First-principles data

Calculations on Mo₄As₃P (C2) (-0.5% biaxial strain in the (100) plane) with PET-OMat-S (machine-learned potential) yield a volume of 15.8 Å³ per atom.
Calculations on Co₂Pd (P-6m2) with SevenNet-l3i5 (machine-learned potential) yield a volume of 12.7 Å³ per atom.
Calculations on SbAsNb₂O₈ (P1) with DFT (r2SCAN) yield a volume of 13.5 Å³ per atom.
Calculations on Ta₂VNbO₁₀ (Amm2) (at 10 GPa) with MACE-MPA-0 (machine-learned potential) yield a volume of 15.1 Å³ per atom.
Calculations on zinc-blende gallium(III) antimonide (F-43m) with rev-vdW-DF2 yield a volume of 30.2 Å³ per atom.
With GFN1-xTB (tight binding), we obtain for GeBi₄Te₇ (P-3m1) a volume of 28.9 Å³ per atom.
Calculations on ScGaN2 (P4/mmm) with DFT (r2SCAN) yield a volume of 10.5 Å³ per atom.
Calculations on Sr₂HfPbO₆ (I4/m) with SevenNet-0 (machine-learned potential) yield a volume of 14.6 Å³ per atom.
Calculations on elpasolite-type Cs₂AgInF₆ (-1.5% uniaxial strain along [001]) with MACE-MPA-0 (machine-learned potential) yield a volume of 19.8 Å³ per atom.
With DFT (LDA), we obtain for Mg₂GeZnO₄ (P4/mmm) a volume of 10.3 Å³ per atom.
Calculations on TmFe₆Si₆ (Cmcm) with DFT-PBE yield a volume of 12.5 Å³ per atom.
Calculations on TiW4 (Fmmm) with DFT-PBE yield a volume of 16.3 Å³ per atom.
With PET-MAD-S 1.6 (machine-learned potential), we obtain for TaNb₅AsP₅ (Cm) (+1.5% biaxial strain in the (010) plane) a volume of 16.5 Å³ per atom.
Calculations on In2GaAlN4 (P3m1) (+0.5% biaxial strain in the (0001) plane) with DFT-PBEsol yield a volume of 13.2 Å³ per atom.
Calculations on IrRhCo₂ (P2/m) with MACE-MPA-0 (machine-learned potential) yield a volume of 13.4 Å³ per atom.
With PET-OMAD-S+D3(BJ) (machine-learned potential), we obtain for Cs₂Pt₃S₂Se₂ (Fmm2) (+1% biaxial strain in the (001) plane) a volume of 25.3 Å³ per atom.
Calculations on CaDyCo₃As₄ (I4/mmm) with DFT-PBE yield a volume of 17.0 Å³ per atom.
With GFN1-xTB (tight binding), we obtain for NbWS₃Se (P3m1) (+3% biaxial strain in the (0001) plane) (remark: doubtful: it relaxed to a cell whose proportions differ from the given one's by over 8%) a volume of 17.9 Å³ per atom.
With DFT-PBEsol, we obtain for ThCoPb (P-62m) a volume of 21.3 Å³ per atom.
Calculations on Al2O3 (R-3) with DFT-PBEsol yield a volume of 9.0 Å³ per atom. When Al2O3 (R-3c) is measured, the volume is 8.47 Å³/atom (300 K, diffraction).
With r2SCAN+D4, we obtain for NaInCl4 (P3m1) a volume of 24.4 Å³ per atom.
With WC, we obtain for HfMoN₂ (P-6) (+1% uniaxial strain along [0001]) a volume of 11.6 Å³ per atom.
With rSCAN, we obtain for FeAg (P4/mmm) a volume of 14.9 Å³ per atom.
Calculations on Cs₄RhCuC₄ (P-3m1) (+3% biaxial strain in the (11-20) plane) with vdW-DF yield a volume of 31.5 Å³ per atom.